First-principles data

According to r2SCAN+rVV10, Ba2SeCl2 [P-3m1, trigonal] has a net magnetic moment of 0.00 μB/atom. According to DFT (r2SCAN), Y3As2Te [P-3m1, trigonal] has a resistivity at 300 K of a square wire 8 nm wide in r2SCAN of 42.0 μΩ cm. At the r2SCAN+rVV10 level, α-niobium oxide phosphate shows a volume of 11.8 Å³/atom. Experiment gives it a volume of 11.97 Å³/atom (diffraction). According to DFT (r2SCAN), KTiO3H [Pmma, orthorhombic] has a volume of 10.6 Å³/atom. According to DFT (r2SCAN), MoLaN3 [R3c, rhombohedral] has a density of 7.00 g/cm³ and a cohesive energy of 5.88 eV/atom. According to DFT (PBEsol), Bi2PbTe2 [P-3m1, trigonal] (wavelength: 350, thickness: 10) has a share of sunlight that a flat surface absorbs of 27 %, a transmittance of daylight through a film 10 nm thick of 10 %, a width of the hyperbolic range of photon energy of 0.00 eV and a contrast of the reflectance between polarisations at 350 nm of 1 points. According to r2SCAN+D4, GeNCl [Pmmn, orthorhombic] has a static dielectric constant of 15.4. According to r2SCAN+rVV10, Hf2GeTe2 [R3m] has a net magnetic moment of 0.00 μB/atom. According to r2SCAN+rVV10, averaged at 300 K, cubic perovskite sodium metatantalate has a mean hole mass of 1.932 mₑ. According to hybrid DFT (HSE06), Rb6Te2O3F2 [R3m, rhombohedral] has a theoretical least direct gap of 3.20 eV. According to hybrid DFT (HSE06), wadeite-type TiK2Si3O9 has a volume of 13.3 Å³/atom. In the lab, it shows a volume of 13.14 Å³/atom (diffraction). According to DFT (r2SCAN), TiPd5 [Cmmm] has a volume of 14.8 Å³/atom. According to G0W0@r2SCAN, barium zinc oxide [P3121, trigonal] has a least direct gap by G0W0 from r2SCAN of 4.41 eV and an excess of the least direct gap over the band gap by G0W0 from r2SCAN of 0.02 eV. According to hybrid DFT (HSE06), Ti3La2SrO10 [Cmcm, orthorhombic] has a theoretical band gap of 3.65 eV. In the lab, Ti3La2SrO10 (C222) shows a band gap of 3.14 eV (powder, diffuse reflectance). According to r2SCAN+rVV10, ordered Ta0.5Nb0.5Se2S [Pm, monoclinic] has a formation energy of -0.82 eV/atom. At the r2SCAN+rVV10 level, Bi4SnCd3Rb2 [P-4m2, tetragonal] shows a formation energy of -0.24 eV/atom. According to RPBE against the same mixture, Dy3BiGe3S12 [R3c] (compare: mixture) has an energy in RPBE above the mixture of its competing phases of 98 meV per atom. At the hybrid DFT (HSE06) level, TlGeI2Br [Cm, monoclinic] shows a theoretical band gap of 1.01 eV. At the DFT (r2SCAN) level, ZrCdTl2S4 [C2/c, monoclinic] shows a theoretical band gap of 1.02 eV. According to r2SCAN+rVV10, ThBe2Si2 [I4/mmm] has a volume of 15.6 Å³/atom. According to r2SCAN+rVV10, WNbNa2O5N [Pc, monoclinic] has a volume of 11.6 Å³/atom. According to phonons alone in PBEsol, at 300 K, Cd2Ni3S2 [R-3m, rhombohedral] has a mean free path of electrons at 300 K of 10.7 nm. At the DFT (r2SCAN) level, TaMg2N3 [C2/c, monoclinic] shows a density of 6.14 g/cm³ and a cohesive energy of 5.61 eV/atom. At the DFT (r2SCAN) level, MnFeIr4 [P4/mmm] shows a root-mean-square Fermi velocity of 4.04 10⁵ m/s. According to DFT (r2SCAN), Be3WN4 [Pmn21] has a volume of 8.9 Å³/atom. At the DFT (r2SCAN) level, Zn2Mg3CaAs4 [P-3m1, trigonal] shows a theoretical band gap of 1.43 eV. At the DFT (r2SCAN) level, Bi2SrS4 [R-3m, rhombohedral] shows a static dielectric constant of 36.3. At the G0W0@r2SCAN (with r2SCAN's spin-orbit coupling added) level, Sc2Ag3LuS6 [P-31m, trigonal] shows a theoretical least direct gap by G0W0 with spin-orbit coupling of 2.46 eV and a theoretical excess of the least direct gap over the band gap by G0W0 with spin-orbit coupling of 0.26 eV. According to r2SCAN+rVV10, Zr2I3Br [Pmn21] has a net magnetic moment of 0.00 μB/atom. According to hybrid DFT (HSE06), ordered KBr0.75Cl0.25 [Pm-3m, cubic] has a theoretical least direct gap of 5.86 eV. According to DFT (r2SCAN), anatase titanium(IV) oxide has a density of 3.88 g/cm³ and a cohesive energy of 6.77 eV/atom. Experiment gives TiO2 (I41/amd) a density of 3.9 g/cm³ (anatase, specific gravity) and a cohesive energy of 6.5625 eV per atom (anatase, 0 K). At the DFT (r2SCAN) level, AlCuNa2As2 [Ibam, orthorhombic] shows a formation energy of -0.56 eV/atom.